## tetragonal vanadyl molybdate (space group P4/n)
DFT (PBEsol) results
remark: in its own antiferromagnetic order
total magnetic moment per atom: 0.00 μB/atom

## kalininite (zinc thiochromite)
r2SCAN0 results
total magnetic moment per atom: 0.86 μB/atom
measured: saturation moment per atom 0.8571 μB (single crystal, in a saturating field, 1.5 K, pulsed-field magnetisation)

## monoclinic copper monoxide (space group C2/c)
DFT (PBEsol) results
total magnetic moment per atom: 0.00 μB/atom

## HfMo2 (space group Fd-3m)
DFT (PBEsol) results
total magnetic moment per atom: 0.00 μB/atom

## paramelaconite (Cu4O3)
HSE06 hybrid DFT results
remark: in its own antiferromagnetic order
total magnetic moment per atom: 0.00 μB/atom

## inverse spinel cobalt gallate (space group Imma)
vdW-DF3-opt2 results
remark: in its own antiferromagnetic order
total magnetic moment per atom: 0.00 μB/atom

## Fe2P-type Pd2Ge
rev-vdW-DF2 results
total magnetic moment per atom: 0.00 μB/atom

## A15 Nb3Pb (space group Pm-3n)
r2SCAN meta-GGA results
total magnetic moment per atom: 0.08 μB/atom

## huntite-type gadolinium ferroborate
r2SCAN0 results
remark: in its own antiferromagnetic order
total magnetic moment per atom: 0.00 μB/atom

## cubic niobium iron antimonide (space group F-43m)
r2SCAN+rVV10 results
total magnetic moment per atom: 0.00 μB/atom

## tetragonal uranium diarsenide (space group P4/nmm)
DFT (PBE) results
remark: in its own antiferromagnetic order
total magnetic moment per atom: 0.00 μB/atom

## Pd2TiIn (space group Fm-3m)
r2SCAN+rVV10 results
total magnetic moment per atom: 0.00 μB/atom

## hexagonal close-packed lutecium
HSE06+D3 results
total magnetic moment per atom: 0.64 μB/atom

## C15 HfV2 (space group Fd-3m)
DFT (PBE) results
total magnetic moment per atom: 0.00 μB/atom

## hauerite (MnS2) (space group Pa-3)
BLYP results
remark: in its own antiferromagnetic order
total magnetic moment per atom: 0.00 μB/atom

## wolframite-type manganese(II) molybdate
DFT-LDA results
remark: in its own antiferromagnetic order
total magnetic moment per atom: 0.00 μB/atom

## perovskite YTiO3
BEEF-vdW results
total magnetic moment per atom: 0.20 μB/atom
measured: net moment 0.168 μB/atom (in a field of 7 T along the easy axis, at 5 K, by SQUID magnetometry, on a single crystal)

## Ti2Ga (space group P63/mmc)
r2SCAN+D4 results
total magnetic moment per atom: 0.25 μB/atom

## C15 LaRu2 (space group Fd-3m)
MS2 results
total magnetic moment per atom: 0.09 μB/atom

## β-ferrous sulphate
PBE0 results
remark: in its own antiferromagnetic order
total magnetic moment per atom: 0.00 μB/atom

## cubic perovskite thallium manganese trichloride (space group Pm-3m)
r2SCAN+D4 results
remark: in its own antiferromagnetic order
total magnetic moment per atom: 0.00 μB/atom

## C15 ZrCo2 (space group Fd-3m)
PBE0 results
remark: in its own antiferromagnetic order
total magnetic moment per atom: 0.00 μB/atom

## monoclinic K3 Mo10 O30 (space group C2/m)
SCAN results
total magnetic moment per atom: 0.00 μB/atom

## cubic Pt2 Tm1 (space group Fd-3m)
HSE06+D3 results
remark: 4f moments left out
total magnetic moment per atom: 0.00 μB/atom